Computed values

crystal  space group  case  measured  method  theoretical smallest direct gap [eV]
InGaN2  Pmc21  -1.5% uniaxial strain along [010]  In0.5Ga0.5N (alloy, wurtzite, P63mc): band gap 1.75 eV (film, 295 K, optical absorption)  DFT (PBE)  0.625
CsLiMoO4  F-43m  -  optical gap 4.2 eV (single crystal, optical absorption edge)  PBE0@PBE  6.846
GaAlN2  P3m1  +2.25% biaxial strain in the (0001) plane, other dimensions held  -  HSE06@PBE  3.632
ZrSnS₃Se  P3m1  -1.5% strain applied along the [1-100] axis  -  vdW-DF  1.159
CdZnSSe  Pmc21  -  Cd0.5Zn0.5S0.5Se0.5 (wurtzite, P63mc): band gap 2.43 eV (film, 300 K, optical transmission)  PBE0@PBE  2.754
Mg₂CdZnS₄  P4mm  -  -  DFT (PBEsol)  1.331
WMoSe₄  P-6m2  +1.6% (0001) biaxial strain, out-of-plane dimension fixed  unstrained WMoSe4 (alloy, P63/mmc): smallest direct gap 1.56 eV (optical absorption at room temperature)  PBEsol0  2.335
rhombohedral barium titanate  -  biaxial ε_∥ = -1%, (0001) plane  unstrained BaTiO3 (P4mm): smallest direct gap 3.05 eV (298 K, optical absorption)  GW (G0W0@LDA)  4.130
anatase-type ZrO2  I41/amd  -  ZrO2 (monoclinic, P21/c): smallest direct gap 5.3 eV (electron energy loss spectroscopy)  hybrid DFT (HSE06)  5.750
WMoS₂Se₂  -  2D sheet, strained +0.8% along both in-plane axes  -  hybrid DFT (HSE06)  2.171
Ga2AlAs2Sb  Imm2  -  -  DFT (r2SCAN)  0.846
hafnium diselenide (HfSe₂)  P4₂/nmc  -  HfSe2 (1T, P-3m1): smallest direct gap 2.02 eV (reflectivity)  DFT (PBE)  0.258